Calculated properties

Within self-consistent phonons (a learned potential corrected by r²SCAN, on DFT's structure as the potential relaxed it when warm), the Sr-In-Sn compound SrInSn in P6$_{3}$mc, hexagonal (temperature: 300) is found to have a lowest static phonon frequency in the supercell at room temperature (SCPH, r2SCAN-corrected potential) of 21 cm⁻¹, a static ω of the softest cell-doubling phonon (T = 300 K, SCPH, r²SCAN-corrected ML potential) of 29 cm⁻¹, a static frequency of the lowest Γ-point optical phonon at room temperature from SCPH with an r2SCAN-corrected potential of 49 cm⁻¹, a degree of anharmonicity at room temperature with zero-point vibrations included (SCPH, ML potential corrected to r2SCAN) of 0.54, a V(300 K) from SCPH with an ML potential corrected to r²SCAN of 32.87 Å³ per atom and a vibrational free energy at room temperature from SCPH with an r2SCAN-corrected potential of -68.6 meV atom⁻¹. Within a calculation of effective masses (r²SCAN on HSE06's structure, without spin-orbit coupling), Sr2ScTaO6 in I4/m is found to have an effective hole mass m$_{h}$* along the direction of smallest mass of 1.42 m_e, a largest principal effective mass of holes of 3.24 m_e, an energy separation between the highest and second-highest valence bands at the VBM k-point of 0.42 eV, a minimum energy separation to the next conduction band for states near the CBM of 0.00 eV and a smallest energy separation to the next band among states near the valence band maximum of 0.00 eV. palladium copper hydride (Pd$_{3}$CuH$_{2}$) in P$\bar{4}$m2, tetragonal was studied in PBEsol with the coupling to phonons, where its Sommerfeld constant γ equals 4.20 mJ/(mol K²). calcium gold hydride (CaAuH) in P4/nmm, tetragonal was studied in HSE, where its E$_{f}$ equals -0.6 eV/atom. Within GGA-PBEsol, lanthanum chromium boride (LaCr$_{2}$B$_{6}$) in Immm, orthorhombic is found to have an αK_T (PBEsol, 300 K) of 3.98 MPa/K. YBiO2(TeO3) in Cm was studied in r²SCAN, where its volume per atom equals 15 Å³ per atom. lithium nickel oxide (LiNi$_{3}$O$_{4}$) in Pm$\bar{3}$m, cubic was studied in r²SCAN, where its ρ$_{calc}$ equals 6.06 g/cc, its decomposition energy ΔE$_{d}$ (compound minus competing phases) equals 75 meV atom⁻¹, its cohesive energy E$_{c}$ equals 4.65 eV/atom and its DOS at E$_{F}$ equals 0.28 per eV per atom. the Rh-Au-Zn compound RhAuZn$_{2}$ in P4/mmm, tetragonal was studied in GGA-PBEsol, where its ρ(300 K) for 8 nm × 8 nm wire equals 21.6 μΩ·cm. C4GaLiN4 in P-43m was studied in the Bethe-Salpeter equation (on r²SCAN's bands), where its BSE binding energy of the lowest singlet exciton equals 4.370 eV, its first bright exciton energy above S$_{1}$ equals 577 meV, its total oscillator strength of the lowest bright exciton equals 0.20 per nm³, its oscillator strength f of the lowest-energy bright exciton, maximized over light polarization equals 0.2 per nm³ and its ΔE$_{ST}$ equals 1412.9 meV. Within r²SCAN, the Li-Mg-Au compound LiMgAu$_{2}$ in Fm$\bar{3}$m, cubic is found to have an E$_{f}$ of -0.6 eV/atom. Within r²SCAN, palladium germanide (PdGe) in P2$_{1}$3, cubic is found to have a hyperbolic window width ΔE of 0.00 eV, a C* of 2, a L* colour parameter of 84, an a* (+ red, − green) of -1, a yellowness (b*) of 1 and a minimum plasma frequency over polarization directions of 2.75 eV. lutetium gallium telluride (LuGaTe$_{2}$) in Fd$\bar{3}$m, cubic was studied in a learned potential, quasi-harmonic to first order, on a structure that the potential relaxed and DFT didn't, where its MLIP-predicted c-axis CTE at room temperature equals 17.3 ppm/°C. zirconium tin oxide (ZrSn$_{2}$O$_{6}$) in Pnnm, orthorhombic was studied in HSE, where its computed lowest direct bandgap equals 3.61 eV. lithium yttrium germanide (LiYGe) in P$\bar{6}$2m, hexagonal was studied in r²SCAN, where its volume per atom equals 20 Å³ per atom. Within r²SCAN, monoclinic LaTaO$_{4}$ (temperature: 300) is found to have a largest principal value of the r2SCAN BTE lattice thermal conductivity tensor at room temperature of 4.02 W/(m·K), a r2SCAN-BTE orientationally averaged lattice thermal conductivity at room temperature in the isotopically pure limit of 2.79 W/(m·K), a four-phonon scattering fraction for heat-carrying modes at room temperature from the Boltzmann transport equation with r2SCAN of 9 % and a mean free path above which phonons carry half of the heat at room temperature (Boltzmann transport, r²SCAN) of 8.4 nm. thorium iridium beryllium boride (ThIr$_{2}$BeB) in I4mm, tetragonal (element: Ir) was studied in PBEsol, harmonic, where its one-dimensional root mean square displacement of iridium atoms at 298 K (PBEsol) equals 0.055 Å. cubic ReO$_{3}$ was studied in phonons alone in PBEsol, at 300 K, where its electron mean free path at room temperature equals 26.1 nm. Within r²SCAN, the Ca-Ac-Tl compound CaAcTl$_{2}$ in Fm$\bar{3}$m, cubic is found to have a magnetization M of 0.0 μB/atom. BaSn$_{2}$OF$_{4}$ in I4/mmm, tetragonal was studied in r²SCAN+rVV10, where its E$_{f}$ equals -2.8 eV/atom. BiSbF$_{6}$ in Pmn2$_{1}$, orthorhombic was studied in rev-vdW-DF2, where its computed lowest direct bandgap equals 4.54 eV. Within a fit to the RPA's screening (on r²SCAN's bands), MgAl2Te4 in I-42m is found to have a screening wavenumber of 1.13 Å⁻¹. Within r²SCAN+rVV10, La2Os2I in P63/mmc is found to have a largest site-resolved magnetic moment of 0.03 Bohr magnetons, a saturation magnetic polarisation J$_{s}$ of 0.02 T and a Fermi-level spin polarization magnitude of 2 %. Within r²SCAN, magnesium platinum zinc germanide (Mg$_{7}$Pt$_{8}$Zn$_{2}$Ge$_{8}$) in R3m, rhombohedral is found to have a computed E$_{gap}$ of 0.0 eV. Within r²SCAN+rVV10, Li2MgSnSe4 in Pmn21 is found to have a ρ$_{calc}$ of 3.87 g/cc, a decomposition energy ΔE$_{d}$ (compound minus competing phases) of -8 meV atom⁻¹ and a cohesive energy E$_{c}$ of 3.50 eV/atom. Measurements on Li2MgSnSe4 (orthorhombic) find a density of 3.867 g/cm³ (calculated from X-ray cell). Within r²SCAN, RbNaSiO3 in Pna21 is found to have a magnetization M of 0.0 μB/atom. Within r²SCAN, Th$_{2}$PPo in R$\bar{3}$m, rhombohedral is found to have an electrical resistivity of a square nanowire 8 nm wide at room temperature (r2SCAN) of 34.6 μΩ·cm. TaSi in Cmcm was studied in r²SCAN, where its E$_{f}$ equals -0.4 eV/atom. ThSi in Fm-3m was studied in r²SCAN, where its ρ$_{calc}$ equals 7.79 g/cc, its decomposition energy ΔE$_{d}$ (compound minus competing phases) equals 12 meV atom⁻¹, its cohesive energy E$_{c}$ equals 6.01 eV/atom and its DOS at E$_{F}$ equals 0.27 per eV per atom. Experiment gives ThSi (FeB type, Pnma) a density of 9.08 g/cm³ (x-ray). ZrSiS in P4/nmm, tetragonal was studied in r²SCAN, where its ħω_p (r²SCAN) equals 2.52 eV, its electrical resistivity of a square nanowire 8 nm wide at room temperature (r2SCAN) equals 60.2 μΩ·cm, its phonon contribution to the resistivity at 77 K (Ziman formula, r2SCAN meta-GGA) equals 1.42 μΩ·cm, its r2SCAN relative temperature coefficient of the electron-phonon resistivity, d(ln ρ)/dT, at room temperature equals 0.42 % per K, its Drude momentum relaxation time at room temperature calculated with r²SCAN equals 39.8 fs and its maximum-to-minimum directional resistivity ratio equals 7.42. In the lab, it shows a plasma energy of 1.08 eV (along c, 295 K, polarised reflectivity). CaB$_{2}$C$_{2}$ in I4/mcm, tetragonal was studied in r²SCAN, where its high-frequency relative permittivity equals 12.24, its frequency of the lowest Γ-point optical mode equals 210 cm⁻¹ and its highest zone-centre phonon wavenumber with the longitudinal-optical (LO) correction equals 1296 cm⁻¹. Within r²SCAN, calcium lutetium rhenium oxide (CaLuReO$_{6}$) in P2, monoclinic is found to have a volume per atom of 15 Å³ per atom. NaCuHfSe$_{2}$S in Cmcm, orthorhombic was studied in r²SCAN, where its E$_{f}$ equals -1.3 eV/atom.